{"compound": "orthorhombic CsY4Ge5", "space_group": "Cmcm, no. 63", "method": "r²SCAN", "formation energy [eV per atom]": -0.8}
{"compound": "trigonal NaIrS2", "space_group": "P-3m1, no. 164", "system": "(10-13) facet", "method": "r²SCAN", "surface energy γ [J/m^2]": 0.8}
{"compound": "Ag2GeS3", "space_group": "Cmc21", "system": "interstitial H", "method": "the study of a defect (r2SCAN, against HSE06's band edges)", "defect formation energy at mid-gap under the most favorable growth conditions [eV]": 1.07}
{"compound": "rhombohedral Tl8Ge5O14", "space_group": "R-3c, no. 167", "system": "(11-26) facet", "method": "r²SCAN", "surface energy γ [J/m^2]": 0.4}
{"compound": "Mo2GaC MAX phase", "space_group": "P63/mmc", "system": "(20-21) surface", "method": "r²SCAN", "surface energy γ [J/m^2]": 1.9}
{"compound": "Ba2IrNbO6", "space_group": "P63/mmc", "method": "HSE", "theoretical band gap [eV]": 2.5}
{"compound": "triclinic Ca4Y4Mn3SnNb4O24", "space_group": "P1, no. 1", "method": "r²SCAN", "maximum magnetic moment on an individual atom [μ_B]": 4.15, "magnetization [T]": 0.00, "magnetic energy difference ΔE = E_other − E_FM (lowest-energy other order) [meV per magnetic atom]": -7}
{"compound": "orthorhombic PbTiSnO6", "space_group": "Pca2_1, no. 29", "method": "HSE", "theoretical band gap [eV]": 2.7}
{"compound": "tetragonal Lu2Si2O7", "space_group": "P4_12_12, no. 92", "method": "r²SCAN", "modulus of rigidity [GPa]": 82, "E [GPa]": 212, "lab value": "Lu2Si2O7 (beta (type C), C2/m): Young's modulus = 198 GPa (ceramic, 300 K, nanoindentation)"}
{"compound": "rhombohedral Pb3VO4(PO4)", "space_group": "R3, no. 146", "system": "NM calculation", "method": "r2SCAN+rVV10", "mean atomic volume [Å3/atom]": 14}
{"compound": "rhombohedral Se3O4", "space_group": "R-3, no. 148", "method": "r²SCAN", "net spin moment [μB per atom]": 0.0}
{"compound": "CeGdSb2", "space_group": "R-3m", "method": "r²SCAN", "mean atomic volume [Å3/atom]": 32}
{"compound": "WTc3", "space_group": "P63/mmc", "system": "(20-21) surface", "method": "r²SCAN", "surface energy γ [J/m^2]": 2.8}
{"compound": "orthorhombic Ba2Sr4Hf3O10S2", "space_group": "Cmce, no. 64", "method": "G0W0 with the Wannier-Mott model (from r2SCAN)", "remark": "with the binding by the Wannier-Mott model", "theoretical optical band gap (G0W0-BSE) [eV]": 4.70, "lowest direct excitonic transition energy from G₀W₀ and the Bethe–Salpeter equation [eV]": 4.70}
{"compound": "Ru2TaSb", "space_group": "I4/mmm", "method": "GGA-PBEsol", "mean atomic volume [Å3/atom]": 16}
{"compound": "Lu2V2Si3O12", "space_group": "I41/acd", "method": "r2SCAN+U+rVV10", "crystallographic density D_x [g/cm3]": 5.78, "signed distance to the hull of all other phases (positive above) [meV/atom]": 38}
{"compound": "Ba3Lu4O9", "space_group": "R32", "method": "HSE", "theoretical band gap [eV]": 4.7, "lab value": "Ba3Lu4O9 (R3): band gap = 5.64 eV (powder, diffuse reflectance)"}
{"compound": "trigonal BaLa12Mn3Al4S28", "space_group": "P3, no. 143", "system": "(10-10) facet", "method": "r²SCAN", "surface energy γ [J/m^2]": 0.7}
{"compound": "orthorhombic Y2SiO4Te", "space_group": "Pbcm, no. 57", "system": "interstitial hydrogen", "method": "r2SCAN, against HSE06's band edges", "depth of the donor charge transition level from the CBM [eV]": 1.63, "acceptor level above the VBM [eV]": 1.14, "min(E_T − E_V, E_C − E_T) for the deepest defect level [eV]": 1.14, "formation energy of interstitial H⁺ with the Fermi level at the valence band maximum [eV]": 0.95}
{"compound": "Li6AcSb3", "space_group": "R-3m", "method": "r²SCAN", "mean atomic volume [Å3/atom]": 22}
{"compound": "trigonal LaGdUO6", "space_group": "P-3m1, no. 164", "method": "HSE", "theoretical band gap [eV]": 3.0}
{"compound": "orthorhombic Mg4Se3S", "space_group": "Cmmm, no. 65", "method": "r2SCAN+rVV10", "net spin moment [μB per atom]": 0.0}
{"compound": "cubic LiCoC4O4", "space_group": "P-43m, no. 215", "method": "HSE", "theoretical direct band gap [eV]": 5.39}
{"compound": "tetragonal Cu2MgTiTe4", "space_group": "P-42m, no. 111", "method": "r2SCAN+rVV10", "compression modulus [GPa]": 41}
{"compound": "monoclinic Tl15Sr16AuBr32Cl16", "space_group": "P2, no. 3", "method": "r²SCAN", "modulus of rigidity [GPa]": 8, "E [GPa]": 21}
{"compound": "Ag2SO2", "space_group": "P213", "system": "element: Ag, temperature: 600, vacancies: 0", "method": "PET-MAD corrected by r2SCAN, by classical dynamics", "remark": "an upper limit", "log D_tr (or upper bound) for Ag in the ideal lattice at T = 600 K [log₁₀ of cm²/s]": -5.70, "log₁₀ of the MD-simulated 600 K Ag ionic conductivity σ (defect-free lattice, DFT-corrected machine-learning potential, may be an upper limit) [S/cm]": -0.81}
{"compound": "orthorhombic BiScS3", "space_group": "Pnma, no. 62", "method": "r2SCAN+rVV10", "crystallographic density D_x [g/cm3]": 5.23, "signed distance to the hull of all other phases (positive above) [meV/atom]": 18, "cohesive energy per atom [eV per atom]": 4.51}
{"compound": "monoclinic Nb4C3", "space_group": "C2/c, no. 15", "method": "r2SCAN+rVV10", "theoretical band gap [eV]": 0.0}
{"compound": "monoclinic Ag3AuRu2(SO4)6", "space_group": "C2/m, no. 12", "method": "r²SCAN", "crystallographic density D_x [g/cm3]": 4.60, "signed distance to the hull of all other phases (positive above) [meV/atom]": 29, "cohesive energy per atom [eV per atom]": 4.15, "density of states at the Fermi energy [per eV per atom]": 0.11}
{"compound": "rhombohedral InAl3O6", "space_group": "R3, no. 146", "method": "SCAN", "net spin moment [μB per atom]": 0.0}
{"compound": "tetragonal SnGe2Si2", "space_group": "I-4, no. 82", "method": "r2SCAN+rVV10", "net spin moment [μB per atom]": 0.0}
{"compound": "PdAl3", "space_group": "Cmcm", "system": "(130) surface", "method": "r²SCAN", "vacuum work function [eV]": 4.5}